{"compound": "CoSn4", "space_group": "Ccce", "method": "PBEsol+DMFT at 600 K with a fixed double counting, paramagnetic", "charge gap of the paramagnetic DMFT solution [eV]": 0.0, "DMFT mass enhancement": 1.17, "γ per formula unit (DMFT) [mJ/(mol K²)]": 6.9, "instantaneous on-site magnetic moment m_inst (DMFT) [μ_B]": 1.362, "DMFT persistent local moment [μ_B]": 0.13}
{"compound": "heideite (Ti₂FeS₄)", "method": "PBEsol+DMFT at 600 K with a fixed double counting, paramagnetic", "charge gap of the paramagnetic DMFT solution [eV]": 0.0, "largest DMFT instantaneous local moment m_inst along the spin quantisation axis [μ_B]": 2.90, "largest persistent on-site moment along one axis in the paramagnetic DMFT solution [μ_B]": 2.73}
{"compound": "V8Ga", "space_group": "R-3", "system": "double counting: fixed, bands: pbesol, kelvin: 600", "method": "PBEsol+DMFT at 600 K with a fixed double counting, paramagnetic", "charge gap of the paramagnetic DMFT solution [eV]": 0.0, "DMFT mass enhancement": 1.31, "γ per formula unit (DMFT) [mJ/(mol K²)]": 48.5, "largest persistent on-site moment along one axis in the paramagnetic DMFT solution [μ_B]": 0.31, "largest DMFT instantaneous local moment m_inst along the spin quantisation axis [μ_B]": 1.90}
{"compound": "V2Si2O7", "space_group": "P-1", "system": "double counting: following, kelvin: 600", "method": "r²SCAN+DMFT at 600 K, paramagnetic", "charge gap of the paramagnetic DMFT solution [eV]": 2.23, "largest persistent on-site moment along one axis in the paramagnetic DMFT solution [μ_B]": 1.98, "largest DMFT instantaneous local moment m_inst along the spin quantisation axis [μ_B]": 2.14}
{"compound": "NiFe₃Si", "space_group": "No. 198", "method": "r²SCAN+DMFT at 600 K with a fixed double counting, paramagnetic", "charge gap of the paramagnetic DMFT solution [eV]": 0.0, "largest DMFT instantaneous local moment m_inst along the spin quantisation axis [μ_B]": 2.17, "largest persistent on-site moment along one axis in the paramagnetic DMFT solution [μ_B]": 1.37}
{"compound": "OsTc₃Er₂", "space_group": "No. 194", "method": "PBEsol+DMFT at 600 K with a fixed double counting, paramagnetic", "remark": "4f levels left out; 4f moments left out", "charge gap of the paramagnetic DMFT solution [eV]": 0.0, "DMFT mass enhancement": 1.11, "γ per formula unit (DMFT) [mJ/(mol K²)]": 17.5, "instantaneous on-site magnetic moment m_inst (DMFT) [μ_B]": 1.75, "DMFT persistent local moment [μ_B]": 0.17}
{"compound": "Mn₄Zr₂P₃", "space_group": "No. 38", "system": "double counting: fixed, bands: r2scan, kelvin: 600", "method": "r²SCAN+DMFT at 600 K with a fixed double counting, paramagnetic", "charge gap of the paramagnetic DMFT solution [eV]": 0.0, "DMFT persistent local moment [μ_B]": 3.24, "largest DMFT instantaneous local moment m_inst along the spin quantisation axis [μ_B]": 3.46}
{"compound": "MnP-type FeAs", "method": "PBEsol+DMFT at 600 K with a fixed double counting, paramagnetic", "charge gap of the paramagnetic DMFT solution [eV]": 0.0, "DMFT mass enhancement": 2.00, "γ per formula unit (DMFT) [mJ/(mol K²)]": 16.7, "largest DMFT instantaneous local moment m_inst along the spin quantisation axis [μ_B]": 1.85, "largest persistent on-site moment along one axis in the paramagnetic DMFT solution [μ_B]": 0.71, "measured": "band gap = 0 eV (metallic, no gap)"}
{"compound": "Ti2TcFe", "space_group": "Fm-3m", "method": "PBEsol+DMFT at 600 K with a fixed double counting, paramagnetic", "charge gap of the paramagnetic DMFT solution [eV]": 0.0, "DMFT mass enhancement": 1.28, "γ per formula unit (DMFT) [mJ/(mol K²)]": 13.9, "largest DMFT instantaneous local moment m_inst along the spin quantisation axis [μ_B]": 1.76, "largest persistent on-site moment along one axis in the paramagnetic DMFT solution [μ_B]": 0.28}
{"compound": "NiCo₂Nb", "space_group": "No. 166", "method": "PBEsol+DMFT at 600 K with a fixed double counting, paramagnetic", "charge gap of the paramagnetic DMFT solution [eV]": 0.0, "DMFT mass enhancement": 1.54, "γ per formula unit (DMFT) [mJ/(mol K²)]": 14.8, "largest DMFT instantaneous local moment m_inst along the spin quantisation axis [μ_B]": 1.74, "largest persistent on-site moment along one axis in the paramagnetic DMFT solution [μ_B]": 0.30}
{"compound": "CaMoO3", "space_group": "Pnma", "system": "double counting: following, kelvin: 600", "method": "r²SCAN+DMFT at 600 K, paramagnetic", "charge gap of the paramagnetic DMFT solution [eV]": 0.0}
{"compound": "Ga₂Ni₆Gd₃", "space_group": "No. 229", "system": "double counting: fixed, bands: pbesol, kelvin: 600", "method": "PBEsol+DMFT at 600 K with a fixed double counting, paramagnetic", "charge gap of the paramagnetic DMFT solution [eV]": 0.0, "DMFT mass enhancement": 1.15, "γ per formula unit (DMFT) [mJ/(mol K²)]": 25.7, "largest persistent on-site moment along one axis in the paramagnetic DMFT solution [μ_B]": 0.05, "largest DMFT instantaneous local moment m_inst along the spin quantisation axis [μ_B]": 1.01}
{"compound": "GaCrTi₃Ge₃", "space_group": "No. 162", "system": "double counting: fixed, bands: r2scan, kelvin: 600", "method": "r²SCAN+DMFT at 600 K with a fixed double counting, paramagnetic", "charge gap of the paramagnetic DMFT solution [eV]": 0.0, "DMFT mass enhancement": 1.35, "γ per formula unit (DMFT) [mJ/(mol K²)]": 25.4, "DMFT persistent local moment [μ_B]": 0.66, "instantaneous on-site magnetic moment m_inst (DMFT) [μ_B]": 2.124}
{"compound": "Al₉Ni₃Gd", "space_group": "No. 155", "method": "PBEsol+DMFT at 600 K with a fixed double counting, paramagnetic", "charge gap of the paramagnetic DMFT solution [eV]": 0.0, "DMFT mass enhancement": 1.05, "γ per formula unit (DMFT) [mJ/(mol K²)]": 6.1, "largest DMFT instantaneous local moment m_inst along the spin quantisation axis [μ_B]": 0.96, "largest persistent on-site moment along one axis in the paramagnetic DMFT solution [μ_B]": 0.00}
{"compound": "CrTi₁₀Sb₅", "space_group": "No. 97", "method": "r²SCAN+DMFT at 600 K with a fixed double counting, paramagnetic", "charge gap of the paramagnetic DMFT solution [eV]": 0.0, "DMFT mass enhancement": 1.25, "γ per formula unit (DMFT) [mJ/(mol K²)]": 42.3, "largest DMFT instantaneous local moment m_inst along the spin quantisation axis [μ_B]": 2.07, "largest persistent on-site moment along one axis in the paramagnetic DMFT solution [μ_B]": 0.39}
{"compound": "cubic MoBaO₃", "system": "j: 0.1, double counting: following, bands: pbesol, kelvin: 600", "method": "PBEsol+DMFT at 600 K with J = 0.1 eV, paramagnetic", "charge gap of the paramagnetic DMFT solution [eV]": 0.0, "DMFT mass enhancement": 1.31, "γ per formula unit (DMFT) [mJ/(mol K²)]": 7.1, "largest persistent on-site moment along one axis in the paramagnetic DMFT solution [μ_B]": 0.24, "largest DMFT instantaneous local moment m_inst along the spin quantisation axis [μ_B]": 1.57}
{"compound": "Ni₇Mg₂", "space_group": "No. 12", "method": "PBEsol+DMFT at 600 K with a fixed double counting, paramagnetic", "charge gap of the paramagnetic DMFT solution [eV]": 0.0, "DMFT mass enhancement": 1.81, "γ per formula unit (DMFT) [mJ/(mol K²)]": 58.0, "largest DMFT instantaneous local moment m_inst along the spin quantisation axis [μ_B]": 1.00, "largest persistent on-site moment along one axis in the paramagnetic DMFT solution [μ_B]": 0.24}
{"compound": "PdTl2", "space_group": "I4/mcm", "method": "r²SCAN+DMFT at 600 K with a fixed double counting, paramagnetic", "charge gap of the paramagnetic DMFT solution [eV]": 0.0, "DMFT mass enhancement": 1.00, "γ per formula unit (DMFT) [mJ/(mol K²)]": 2.9, "largest DMFT instantaneous local moment m_inst along the spin quantisation axis [μ_B]": 0.67, "largest persistent on-site moment along one axis in the paramagnetic DMFT solution [μ_B]": 0.00, "measured": "band gap = 0 eV (C16, a metal, no gap)"}
{"compound": "Co₈NbHf₃", "space_group": "No. 160", "system": "j: 0.0, double counting: fixed, bands: r2scan, kelvin: 600", "method": "r²SCAN+DMFT at 600 K with J = 0 eV and a fixed double counting, paramagnetic", "charge gap of the paramagnetic DMFT solution [eV]": 0.0, "DMFT mass enhancement": 1.30, "γ per formula unit (DMFT) [mJ/(mol K²)]": 50.9, "largest persistent on-site moment along one axis in the paramagnetic DMFT solution [μ_B]": 0.12, "largest DMFT instantaneous local moment m_inst along the spin quantisation axis [μ_B]": 1.616}
{"compound": "Sn₂Fe₂Sr₂N", "space_group": "No. 12", "method": "r²SCAN+DMFT at 600 K with a fixed double counting, paramagnetic", "charge gap of the paramagnetic DMFT solution [eV]": 0.0, "largest DMFT instantaneous local moment m_inst along the spin quantisation axis [μ_B]": 2.13, "largest persistent on-site moment along one axis in the paramagnetic DMFT solution [μ_B]": 1.01}
{"compound": "Al₃Ti₁₀Sb₃", "space_group": "No. 189", "method": "PBEsol+DMFT at 600 K with a fixed double counting, paramagnetic", "charge gap of the paramagnetic DMFT solution [eV]": 0.0, "DMFT mass enhancement": 1.27, "γ per formula unit (DMFT) [mJ/(mol K²)]": 36.4, "largest DMFT instantaneous local moment m_inst along the spin quantisation axis [μ_B]": 1.69, "largest persistent on-site moment along one axis in the paramagnetic DMFT solution [μ_B]": 0.22}
{"compound": "NiMnSi₂", "space_group": "No. 4", "system": "double counting: fixed, kelvin: 600", "method": "r²SCAN+DMFT at 600 K with a fixed double counting, paramagnetic", "charge gap of the paramagnetic DMFT solution [eV]": 0.0}
{"compound": "Co₅Y₂B₄", "space_group": "No. 69", "method": "r²SCAN+DMFT at 600 K with a fixed double counting, paramagnetic", "charge gap of the paramagnetic DMFT solution [eV]": 0.0, "DMFT mass enhancement": 1.22, "γ per formula unit (DMFT) [mJ/(mol K²)]": 16.2, "largest DMFT instantaneous local moment m_inst along the spin quantisation axis [μ_B]": 1.39, "largest persistent on-site moment along one axis in the paramagnetic DMFT solution [μ_B]": 0.16}
{"compound": "Co₂Sc₃", "space_group": "No. 148", "system": "double counting: fixed, bands: pbesol, kelvin: 600", "method": "PBEsol+DMFT at 600 K with a fixed double counting, paramagnetic", "charge gap of the paramagnetic DMFT solution [eV]": 0.0, "DMFT mass enhancement": 1.10, "γ per formula unit (DMFT) [mJ/(mol K²)]": 9.2, "largest persistent on-site moment along one axis in the paramagnetic DMFT solution [μ_B]": 0.10, "largest DMFT instantaneous local moment m_inst along the spin quantisation axis [μ_B]": 1.39}